With SevenNet-l3i5 (machine-learned potential), we obtain for Cu3Au-type NbIr₃ (+1.5% biaxial strain in the (001) plane) a mean atomic volume of 15.4 Å^3/atom. When unstrained NbIr3 (Pm-3m) is measured, the volume is 14.72 Å³/atom (diffraction). Calculations on Hf₄SnPN₂ (space group P6̄m2) with r²SCAN+SOC yield a mean atomic volume of 15.6 Å^3/atom. Calculations on Tl₂Cu₆Se₃S (space group Cm) with r2SCAN yield a mean atomic volume of 19.3 Å^3/atom. Calculations on AgSbSe₃ (space group Cmcm) with r2SCAN yield a mean atomic volume of 25.2 Å^3/atom. Calculations on the Ni-Au-Zn compound NiAu₂Zn₃ (space group P4/mmm) with r2SCAN yield a mean atomic volume of 14.3 Å^3/atom. Calculations on Zr₂SnS₂Se₄ (space group P3m1) (-2.4% uniaxial strain along [11-20]) with rVV10 yield a mean atomic volume of 25.0 Å^3/atom. Calculations on Cu8PdPt (space group P4/m) with r2SCAN yield a mean atomic volume of 12.3 Å^3/atom. With PBEsol, we obtain for ruthenium nickel germanide (RuNiGe) (space group P4/nmm) a mean atomic volume of 12.8 Å^3/atom. Calculations on the Ag-Al compound Ag₈Al (space group I4/mmm) with EAM (force field) yield a mean atomic volume of 17.0 Å^3/atom. With mBEEF, we obtain for the Pt-Rh-Al compound PtRh₂Al₄ (space group Cmmm) a mean atomic volume of 14.6 Å^3/atom. Calculations on the Y-Ni compound YNi (space group Pm3̄m) with PBEsol yield a mean atomic volume of 18.5 Å^3/atom. Experiment gives YNi (Pnma) a volume of 20.34 Å³/atom (diffraction). With r2SCAN, we obtain for aluminum niobium oxide (AlNbO₄) (space group F4̄3m) a mean atomic volume of 23.6 Å^3/atom.